First-principles data

compound  space group  case  functional  remark  result  experiment
1T-hafnium diselenide  P$\bar{3}$m1, no. 164  -1.5% biaxial strain in the (0001) plane  DFT-LDA  -  lowest optical phonon at the zone centre (negative if imaginary) 106.0 cm⁻¹  -
Se$_3$As$_2$S$_{11}$  P$\bar{1}$, no. 2  -1.6% uniaxial strain along [001]  PBE+D3(BJ)  -  volume 22.2 Å³ per atom  -
AlBN$_2$  P3m1, no. 156  -  GGA-PBEsol  without LO-TO splitting  top optical phonon 1020 cm⁻¹  -
HfN  P63/mmc  -  GGA-PBE  doubtful: it includes the strain energy of another functional's geometry  energy of formation -1.64 eV per atom  HfN (cubic, Fm-3m): formation enthalpy = -369 kJ/mol (298 K)
InAgOS  R3m, no. 160  -  MACE-MPA-0 (machine-learned potential)  -  volume 16.9 Å³ per atom  -
Hf$_2$P$_2$S  P$\bar{3}$m1, no. 164  -  GGA-PBEsol  -  bulk modulus 72 GPa  -
NbTiC$_2$  R$\bar{3}$m, no. 166  -  r²SCAN  doubtful: it includes the strain energy of another functional's geometry  energy of formation -0.89 eV per atom  -
RuCo2NiSi8  C2/m  +1% biaxial strain in the (010) plane  GGA-PBE  -  lattice constant a 12.99 Å; lattice constant b 3.780 Å; lattice constant c 6.750 Å; density 5.108 g/cm³; mean distance to the nearest neighbour 2.332 Å; shortest distance from Ru to its first shell of neighbours 2.431 Å  -
GeSi2N4  P21/m  -  PET-MAD-S 1.6 (machine-learned potential)  -  volume 11.0 Å³ per atom  -
copper(I) oxide (Cu$_2$O)  Pn$\bar{3}$m, no. 224  at 4 GPa  HSE  -  computed band gap 2.14 eV  Cu2O (cuprite, Pn-3m) at ambient pressure: band gap = 2.0 eV
SnGe$_2$SiO$_8$  C2/m, no. 12  -0.5% biaxial strain in the (001) plane  r²SCAN  -  longest distance from O to its first shell of neighbours 2.027 Å; strain normal to the (001) plane 0.524 %  -
PtPdSi$_2$  P2$_1$/m, no. 11  -  GGA-PBE  -  volume 15.2 Å³ per atom  -
SnTi$_2$Sr$_3$O$_9$  P4/mmm, no. 123  -  GGA-PBE  -  lattice constant a 4.006 Å; lattice constant c 11.97 Å; density 5.370 g/cm³; mean distance to the nearest neighbour 2.140 Å; shortest distance from O to its first shell of neighbours 1.941 Å; longest distance from O to its first shell of neighbours 2.092 Å  -
MoTiSe$_2$Te$_2$  P$\bar{6}$m2, no. 187  -  SCAN  -  computed band gap 0.00 eV  -
rhombohedral BFO  R3c, no. 161  at 4 GPa  SCAN  -  largest spin moment on one atom 3.951 μB  BiFeO3 (rhombohedrally distorted perovskite, R3c) at ambient pressure: ordered moment = 4.11 μB (single crystal, for Fe)
rock-salt lanthanum arsenide  Fm$\bar{3}$m, no. 225  -  GGA-PBE  -  longitudinal speed of sound in a polycrystal 4.460 km/s; transverse speed of sound in a polycrystal 2.587 km/s; elastic Debye temperature 276.1 K  -